First-principles data

According to PBEsol, Fe1 Ir3 (P4/mmm, #123) (+3.6% equibiaxial strain in (110)) has a mean atomic volume of 14.1 A^3/atom.
At the r2SCAN+rVV10 level, Se8 Sn1 Ta2 W1 (P3m1, #156) shows a mean atomic volume of 22.7 A^3/atom.
According to AM05, Mg2Pd3Zn (P4/mmm) has a mean atomic volume of 14.9 A^3/atom.
At the r²SCAN level, Cu4 Ga1 La2 Sn1 Zn2 (C222, #21) shows a mean atomic volume of 19.0 A^3/atom.
At the PET-OMAD-S+D3(BJ) (machine-learned potential) level, Na2BaSiS4 (I-42m) shows a mean atomic volume of 23.0 A^3/atom.
According to PET-OMat-S (machine-learned potential), Ga2 Se2 Te1 (I4_1md, #109) (uniaxial strain ε = -1% along [001]) has a mean atomic volume of 30.1 A^3/atom. Measurements on unstrained Ga2 Se2 Te1 (I41md) find a volume of 28.26 Å³/atom (diffraction).
According to r²SCAN, rock salt PbTe (Fm-3m, #225) has a mean atomic volume of 34.9 A^3/atom. As measured, it has a volume of 33.90 Å³/atom (diffraction).
At the PBEsol level, Sn2GeSi5 (P-42m) shows a mean atomic volume of 23.6 A^3/atom.
At the r²SCAN level, Cd1 Hg2 Te3 (I-4m2, #119) shows a mean atomic volume of 35.4 A^3/atom.
According to r²SCAN, Al1 V3 (Pm-3n, #223) (uniaxial strain ε = +0.75% along [110]) has a mean atomic volume of 13.7 A^3/atom.
According to PBEsol, ilmenite-type MgGeO3 has a mean atomic volume of 9.8 A^3/atom. When MgGeO3 (R-3) is measured, the volume is 9.67 Å³/atom (diffraction).
According to MS-B86bl, ScZrCu2 (P4mm) has a mean atomic volume of 17.3 A^3/atom.